Computed values

r²SCAN+D4 predicts that monoclinic Ag1 O2 Tl1 (C2/m) has a calculated band gap of 0.00 eV. HSE predicts that rhombohedral Al1 B1 Ga3 P5 (R3m) ([11-20] axis strained by -2.25%, remaining dimensions unchanged) has a calculated band gap of 1.53 eV. TM gives tetragonal As1 Ba2 Cs2 Sb1 (P4mm) an E<sub>f</sub> of -0.78 eV atom⁻¹. vdW-DF-cx gives Na4HCl2Br (P2/m) an average volume per atom of 22.5 Å3/atom. r²SCAN predicts that monoclinic Al2 As2 In1 Sb1 (Cm) has a hole eff. mass (directional harmonic avg.) of 0.188 m_0. r²SCAN predicts that Ru2Ni4AlGe5 (I4/mmm) (remark: without LO-TO splitting) has a highest Γ-point phonon frequency of 317 1/cm. GGA-PBEsol gives rhombohedral Au1 Na3 Se2 (R-3c) (cell parameters taken from Na<sub>3</sub>AuS<sub>2</sub>) (remark: without LO-TO splitting) a highest Γ-point phonon frequency of 265 1/cm. PET-MAD-S 1.6 (machine-learned potential) gives tetragonal Au2 Ba1 Mg2 (I4/mmm) an average volume per atom of 25.2 Å3/atom. When unstrained N1 O1 Ta1 (P21/c) is measured, the volume is 10.66 Å³/atom (diffraction). PET-MAD-S 1.6+D3(BJ) (machine-learned potential) predicts that tetragonal N1 O1 Ta1 (I4<sub>1</sub>md) ((001) biaxial strain, ε = -4.5%) has an average volume per atom of 12.6 Å3/atom. GGA-PBEsol predicts that rhombohedral Sb2 Sn2 Sr1 (R-3m) has a lowest zone-centre optic mode frequency (negative when imaginary) of 38.33 1/cm. GGA-PBEsol gives hexagonal As1 Ba1 Li1 (P6<sub>3</sub>/mmc) a hole eff. mass (directional harmonic avg.) of 0.191 m_0. HISS gives monoclinic Ag1 F5 Fr1 (C2/m) ((010) biaxial strain, ε = +2%) a calculated band gap of 0.00 eV. HSE predicts that cubic Pt7 Zr1 (Fm-3m) has an average volume per atom of 15.7 Å3/atom. HSE06+D3(BJ) predicts that monoclinic Bi2 O4 Sr1 (C2/m) (+2% [001] uniaxial strain) has a calculated smallest valence-to-conduction band gap at the same k-point of 3.838 eV, an E<sub>strain</sub> of 0.664 meV per atom and a uniaxial normal stress (compression negative) of 0.576 GPa. SevenNet-l3i5 (machine-learned potential) gives monoclinic Br2 Cs5 F2 H1 (C2/m) a Hill shear modulus of 6.53 GPa, a Hill Young's modulus E<sub>H</sub> of 16.55 GPa, a highest zone-center phonon frequency of the computed cell of 758.4 1/cm, a Poisson's ratio ν<sub>H</sub> in the Hill approximation of 0.268, a v<sub>L</sub> (polycrystal) of 2.381 km s⁻¹ and a polycrystalline transverse sound velocity of 1.341 km s⁻¹. vdW-DF-cx gives rhombohedral As2 Ga5 N2 Sb1 (R3m) a calculated band gap of 0.00 eV.